compound, space group, system, method, remark, result, measured
CSi7, "P-4m2, no. 115", -, r2SCAN meta-GGA, -, wavenumber of the lowest-lying optical phonon at the Brillouin zone centre (negative if imaginary) 126.1 1/cm, -
KCO2H, "Cmcm, no. 63", -, DFT-LDA, -, "calculated direct gap Eg,dir 4.091 eV", -
Mo-Co compound Mo2Co3, "R-3m, no. 166", -, DFT (PBEsol), -, ΔEf 0.21 eV atom⁻¹, -
YTeCl, -, "two-dimensional structure, same cell size and shape as BiTeCl", HSE06 hybrid DFT, doubtful, electron affinity (EA) 3.85 eV, -
Zr-Cu-Ni compound Zr12Cu3Ni, "I4/mmm, no. 139", -, MACE-MPA-0 (machine-learned potential), -, ΔEf -0.12 eV atom⁻¹, -
Ru-Ir-Co compound Ru4IrCo, "P3m1, no. 156", "-2.4% strain along the [11-20] axis, no transverse cell relaxation", DFT (PBEsol), -, magnetization M 0.20 μ_B/atom, -
NbVS2Se2, P-3m1, spins alternating (0001) planes, optB86b-vdW, doubtful: it includes the strain energy of another functional's geometry, energy relative to the ferromagnetically initialized configuration -6.14 meV per V atom, -
cubic inverse perovskite Ca3GeO, -, external pressure of 2 GPa, PBEsol+D3(BJ), -, average volume per atom 19.0 Å³ per atom, Ca3GeO (Pm-3m) at ambient pressure: volume 21.14 Å³/atom (diffraction)
Co2TiCu2, R-3m, -, r2SCAN meta-GGA, -, mean density of states in a window of roughly ±0.2 eV centred on EF 0.618 states/eV per atom; spin polarization near the Fermi level -7.72 %; maximum site-projected spin moment 1.434 μ_B, -
Sr-Ag-Pb compound SrAg2Pb2, "P4/nmm, no. 129", same cell size and shape as SrAg2Sn2, DFT (PBEsol), doubtful, mean density of states in a window of roughly ±0.2 eV centred on EF 0.479 states/eV per atom, -
Ca6Mg2CN, P4/mmm, at 2 GPa, r2SCAN meta-GGA, -, relative volume variation -4.333 %, -
Mg-Ta-Pd compound MgTaPd2, "Cmmm, no. 65", -, DFT (PBEsol), -, ΔEf -0.43 eV atom⁻¹, -
Sc2SiSe, "R-3m, no. 166", -1.5% [11-20] uniaxial strain, r2SCAN meta-GGA, -, calculated energy band gap 0.00 eV, -
WPd3SSe4, "P3m1, no. 156", -, r2SCAN+rVV10, -, ΔEf -0.01 eV atom⁻¹, -
Mg6S2SeTe3, "P3m1, no. 156", -, SevenNet-l3i5 (machine-learned potential), -, VRH shear modulus G 16.25 GPa; polycrystalline Young's modulus (Hill) 42.87 GPa; elastic stiffness constant C11 64.30 GPa; elastic stiffness constant C12 32.13 GPa; elastic stiffness constant C13 24.69 GPa; elastic stiffness constant C33 64.58 GPa, -
scandium oxide Sc4O, "Cmce, no. 64", -, TM, -, ΔEf -1.20 eV atom⁻¹, -
C10H4F2O2S, "Pnma, no. 62", external pressure of 6 GPa, r2SCAN+D3(BJ), -, mh* (harmonic average over directions) 2.476 m0, -
RuBaGeO6, "P312, no. 149", -, PBEsol+SOC, -, magnetization M 0.18 μ_B/atom, -
Ge6H22N2O6P2, "P21/c, no. 14", -, r2SCAN+D3(BJ), doubtful, mh* (harmonic average over directions) 3.683 m0, -
orthorhombic ZnGeN2, Pna21, +0.75% uniaxial strain along [100], mBJ, -, mh* (harmonic average over directions) 0.638 m0, -
gold copper silicide Au3Cu4Si, "P4/mmm, no. 123", -, DFT (PBEsol), -, average volume per atom 13.8 Å³ per atom, -
gold cobalt sulfide AuCoS2, "R-3m, no. 166", -, sX-LDA, -, "calculated direct gap Eg,dir 3.021 eV", -
AgLa2Sb2O, "C2/m, no. 12", -, SevenNet-0 (machine-learned potential), -, average volume per atom 26.3 Å³ per atom, -
PbGeBr4, "C2/m, no. 12", -, r2SCAN+rVV10+SOC, -, ΔEf -0.93 eV atom⁻¹, -
BaRu3Cu2, P6/mmm, -, r2SCAN meta-GGA, -, elastic stiffness constant C33 222.2 GPa; elastic stiffness constant C44 59.43 GPa; Hill-averaged Poisson ratio 0.383; vL (polycrystal) 4.572 km/s; S-wave velocity of the polycrystalline material 1.991 km/s; Debye temperature from elastic wave velocities 259.5 K, -
indium sulfide In2S3, "P21/m, no. 11", -, SOGGA, -, compression modulus 39 GPa, "In2S3 (I41/amd): bulk modulus 63 GPa (powder, high-pressure X-ray diffraction)"
Ir-Ru compound IrRu7, "Fm-3m, no. 225", -, SevenNet-0 (machine-learned potential), -, VRH shear modulus G 24.31 GPa; polycrystalline Young's modulus (Hill) 70.89 GPa; elastic stiffness constant C11 310.6 GPa; elastic stiffness constant C12 265.8 GPa; elastic stiffness constant C44 25.70 GPa; Hill-averaged Poisson ratio 0.458, -
HfZr2SiO8, Pmmn, -, r2SCAN meta-GGA, doubtful, effective mass of electrons 1.05 m0, -
Fe-Co-Ni-Pd compound Fe3Co6Ni2Pd4, "P1, no. 1", -, HSE06 hybrid DFT, -, maximum site-projected spin moment 3.282 μ_B, -
TaW3S5Se3, Cm, -2% biaxial strain in the (100) plane, r2SCAN+D3(BJ), -, average volume per atom 18.6 Å³ per atom, -
W4Ge3Si5, "Cm, no. 8", biaxially strained by +3.6% in the (010) plane, LAK, -, average volume per atom 15.0 Å³ per atom, -
NiAs-type AlAs, "P63/mmc, no. 194", biaxially strained by -1% in the (0001) plane, HSE06 hybrid DFT, -, calculated energy band gap 0.00 eV, unstrained AlAs (F-43m): band gap 2.16 eV (298 K)